{"formula": "Al1 As5 Ga6 P2", "sg": "R3m", "xc": "SCAN", "remark": "doubtful: the cell isn't fully relaxed", "average volume per atom [Å³ per atom]": 22.0}
{"formula": "L12 Pt3Ga", "case": "-1.5% uniaxial strain along [111]", "xc": "PET-OMat-S (machine-learned potential)", "average volume per atom [Å³ per atom]": 15.2, "experiment": "unstrained Pt3Ga (P4/mbm): volume = 14.76 Å³/atom (diffraction)"}
{"formula": "Au1 Cr2", "sg": "I4/mmm", "xc": "r2SCAN meta-GGA", "remark": "doubtful", "average volume per atom [Å³ per atom]": 13.6}
{"formula": "Co5 Fe4 Pt1", "sg": "Cmmm", "case": "-0.5% uniaxial strain along [001]", "xc": "DFT (PBEsol)", "average volume per atom [Å³ per atom]": 11.5}
{"formula": "PbSnSeTe", "sg": "P4/mmm", "case": "+3.6% biaxial strain in the (001) plane", "xc": "DFT (PBE)", "average volume per atom [Å³ per atom]": 33.8}
{"formula": "SrSc2TiO6", "sg": "R3", "xc": "MACE-MPA-0 (machine-learned potential)", "average volume per atom [Å³ per atom]": 12.6}
{"formula": "Ni5Al3", "sg": "Cmmm", "xc": "DFT (PBEsol)", "average volume per atom [Å³ per atom]": 11.3}
{"formula": "Hf2 Mo1 N4 Zr1", "sg": "P4mm", "case": "at 4 GPa", "xc": "DFT (PBE)", "average volume per atom [Å³ per atom]": 11.3}
{"formula": "Al1 Ni2 O6 Sb1", "sg": "R3", "xc": "PET-OMat-S (machine-learned potential)", "average volume per atom [Å³ per atom]": 10.3}
{"formula": "As8 Ga7 In1", "sg": "Pm", "xc": "r2SCAN meta-GGA", "average volume per atom [Å³ per atom]": 23.4}
{"formula": "Cu1 Ni1 Pd1 Sn1", "sg": "F-43m", "xc": "DFT (PBE)", "average volume per atom [Å³ per atom]": 14.9}
{"formula": "Mg5 Pb1", "sg": "R32", "xc": "MACE-MPA-0 (machine-learned potential)", "average volume per atom [Å³ per atom]": 24.0}